rhombohedral Sc4RhPd2Au [R-3m]
functional: PET-OMAD-S (machine-learned potential)
C44: 36.48 GPa
νH: 0.347
longitudinal wave speed cL in a polycrystal: 4.545 km s⁻¹
speed of sound (shear waves, polycrystal): 2.198 km s⁻¹
θD^el: 283.6 K

tetragonal Li2TlAsS4 [I-42m]
functional: DFT-PBEsol
C44: 11.78 GPa
νH: 0.301
longitudinal wave speed cL in a polycrystal: 3.523 km s⁻¹
speed of sound (shear waves, polycrystal): 1.880 km s⁻¹
θD^el: 224.4 K

Y2Au2Bi [P4/mbm]
functional: PET-OMat-S (machine-learned potential)
C44: 28.71 GPa
νH: 0.361
longitudinal wave speed cL in a polycrystal: 3.138 km s⁻¹
speed of sound (shear waves, polycrystal): 1.463 km s⁻¹
θD^el: 168.2 K

cubic MgRuIrGe [F-43m]
functional: DFT-PBEsol
C44: 92.63 GPa
νH: 0.301
longitudinal wave speed cL in a polycrystal: 5.369 km s⁻¹
speed of sound (shear waves, polycrystal): 2.864 km s⁻¹
θD^el: 397.2 K

tetragonal V4MoMn5 [P4/mmm]
functional: PET-OMat-S (machine-learned potential)
C44: 91.80 GPa
νH: 0.292
longitudinal wave speed cL in a polycrystal: 6.799 km s⁻¹
speed of sound (shear waves, polycrystal): 3.686 km s⁻¹
θD^el: 532.7 K

tetragonal LiAgScAlSe4 [I-4]
functional: vdW-DF-cx
C44: 11.55 GPa
Γ-point frequency of the computational cell's topmost phonon branch: 356.1 cm-1
νH: 0.401
longitudinal wave speed cL in a polycrystal: 3.621 km s⁻¹
speed of sound (shear waves, polycrystal): 1.473 km s⁻¹
θD^el: 169.0 K

rhombohedral W7Cr6 [R-3m]
functional: MACE-MPA-0 (machine-learned potential)
C44: 98.64 GPa
νH: 0.336
longitudinal wave speed cL in a polycrystal: 5.215 km s⁻¹
speed of sound (shear waves, polycrystal): 2.590 km s⁻¹
θD^el: 358.9 K

Mo2Pd3 [I4/mmm]
functional: PET-OMat-S (machine-learned potential)
C44: 113.6 GPa
νH: 0.313
longitudinal wave speed cL in a polycrystal: 5.311 km s⁻¹
speed of sound (shear waves, polycrystal): 2.769 km s⁻¹
θD^el: 372.0 K

BaCaSb [P4/nmm]
functional: MACE-MPA-0 (machine-learned potential)
C44: 12.10 GPa
νH: 0.241

monoclinic CaYS2 [C2/m]
functional: PET-OMat-S (machine-learned potential)
C44: 60.44 GPa
νH: 0.236
longitudinal wave speed cL in a polycrystal: 6.020 km s⁻¹
speed of sound (shear waves, polycrystal): 3.537 km s⁻¹
θD^el: 416.7 K

tetragonal ordered In0.5Al0.5S [I4/mcm]
functional: PET-MAD-S 1.6 (machine-learned potential)
C44: 19.95 GPa
νH: 0.258
longitudinal wave speed cL in a polycrystal: 4.332 km s⁻¹
speed of sound (shear waves, polycrystal): 2.476 km s⁻¹
θD^el: 288.1 K

rhombohedral Hf2Ti2VN5 [R-3m]
functional: MACE-MPA-0 (machine-learned potential)
C44: 153.7 GPa
νH: 0.278

tetragonal CsCuO [I4/mmm]
functional: DFT-HSE06
C44: 5.19 GPa
νH: 0.344
longitudinal wave speed cL in a polycrystal: 2.798 km s⁻¹
speed of sound (shear waves, polycrystal): 1.365 km s⁻¹
θD^el: 156.1 K

hexagonal Ni5Al [P-62m]
functional: EAM (force field)
C44: 56.62 GPa
νH: 0.326
longitudinal wave speed cL in a polycrystal: 5.591 km s⁻¹
speed of sound (shear waves, polycrystal): 2.840 km s⁻¹
θD^el: 426.9 K

monoclinic Bi2Te3 [Cm]
functional: SevenNet-0+D3(BJ) (machine-learned potential)
C44: 8.81 GPa
νH: 0.374

tetragonal Ti2Pt2Pd [P4/mbm]
functional: MACE-MPA-0 (machine-learned potential)
C44: 64.88 GPa
νH: 0.369

wurtzite GaN [P63mc]
functional: DFT-PBEsol
C44: 92.07 GPa
νH: 0.259
longitudinal wave speed cL in a polycrystal: 7.368 km s⁻¹
speed of sound (shear waves, polycrystal): 4.202 km s⁻¹
θD^el: 618.5 K
expt.: C44 = 105 GPa (298 K), Poisson's ratio = 0.23 (wurtzite), longitudinal speed of sound = 7.799 km/s (single crystal, average of measured single-crystal elastic constants), transverse speed of sound = 4.444 km/s (single crystal, average of measured single-crystal elastic constants), Debye temperature = 600 K (wurtzite)

AuCu4 [I4/mmm]
functional: PET-OMat-S (machine-learned potential)
C44: 70.25 GPa
νH: 0.404
longitudinal wave speed cL in a polycrystal: 3.944 km s⁻¹
speed of sound (shear waves, polycrystal): 1.583 km s⁻¹
θD^el: 226.5 K

tetragonal Au5Cu4 [I4/mmm]
functional: SevenNet-0 (machine-learned potential)
C44: 32.68 GPa
νH: 0.433
longitudinal wave speed cL in a polycrystal: 3.357 km s⁻¹
speed of sound (shear waves, polycrystal): 1.150 km s⁻¹
θD^el: 156.4 K

trigonal Co7NiCu4 [P3m1]
functional: EAM (force field)
C44: 52.20 GPa
νH: 0.321

tetragonal ordered Sr0.5Ca0.5InAlSe4 [P422]
functional: PET-MAD-S 1.6+D3(BJ) (machine-learned potential)
C44: 17.14 GPa
Γ-point frequency of the computational cell's topmost phonon branch: 392.5 cm-1
νH: 0.262
longitudinal wave speed cL in a polycrystal: 3.702 km s⁻¹
speed of sound (shear waves, polycrystal): 2.102 km s⁻¹
θD^el: 230.9 K

Au4In5Sn3 [I-42m]
functional: MACE-MPA-0 (machine-learned potential)
C44: 14.97 GPa
νH: 0.369
longitudinal wave speed cL in a polycrystal: 2.946 km s⁻¹
speed of sound (shear waves, polycrystal): 1.342 km s⁻¹
θD^el: 153.3 K

rhombohedral Sr4Te3 [R-3m]
functional: PET-OMat-S (machine-learned potential)
C44: 11.25 GPa
νH: 0.286
longitudinal wave speed cL in a polycrystal: 3.048 km s⁻¹
speed of sound (shear waves, polycrystal): 1.667 km s⁻¹
θD^el: 159.3 K

LiBaBiI6 [P312]
functional: DFT-r2SCAN
C44: 8.47 GPa
Γ-point frequency of the computational cell's topmost phonon branch: 188.0 cm-1
νH: 0.336
longitudinal wave speed cL in a polycrystal: 2.353 km s⁻¹
speed of sound (shear waves, polycrystal): 1.171 km s⁻¹
θD^el: 110.5 K

tetragonal Co4ZnGa3 [P4/mmm]
functional: PET-OMat-S (machine-learned potential)
C44: 109.2 GPa
νH: 0.301
longitudinal wave speed cL in a polycrystal: 5.557 km s⁻¹
speed of sound (shear waves, polycrystal): 2.966 km s⁻¹
θD^el: 431.7 K

Ta5W2 [R-3m]
functional: PET-OMAD-S (machine-learned potential)
C44: 40.90 GPa
νH: 0.402
longitudinal wave speed cL in a polycrystal: 3.801 km s⁻¹
speed of sound (shear waves, polycrystal): 1.541 km s⁻¹
θD^el: 202.0 K

tetragonal MgRu2Ge2 [I4/mmm]
functional: PET-OMAD-S (machine-learned potential)
C44: 17.91 GPa
νH: 0.384
longitudinal wave speed cL in a polycrystal: 4.859 km s⁻¹
speed of sound (shear waves, polycrystal): 2.110 km s⁻¹
θD^el: 277.1 K

tetragonal FePd2Cu [I4/mmm]
functional: PET-OMat-S (machine-learned potential)
C44: 93.24 GPa
νH: 0.340
longitudinal wave speed cL in a polycrystal: 4.800 km s⁻¹
speed of sound (shear waves, polycrystal): 2.364 km s⁻¹
θD^el: 329.4 K

tetragonal AgCu2MnSe4 [I-42m]
functional: SevenNet-0 (machine-learned potential)
C44: 17.42 GPa
νH: 0.380

trigonal CsInBiH [P3m1]
functional: AM05
C44: 10.15 GPa
νH: 0.260
longitudinal wave speed cL in a polycrystal: 2.391 km s⁻¹
speed of sound (shear waves, polycrystal): 1.362 km s⁻¹
θD^el: 139.7 K

tetragonal CaMg5Y4 [P4/mmm]
functional: PET-OMAD-S (machine-learned potential)
C44: 35.81 GPa
νH: 0.274
longitudinal wave speed cL in a polycrystal: 4.470 km s⁻¹
speed of sound (shear waves, polycrystal): 2.495 km s⁻¹
θD^el: 275.1 K

tetragonal TiPd2Zn [I4/mmm]
functional: DFT-PBEsol
C44: 85.29 GPa
νH: 0.339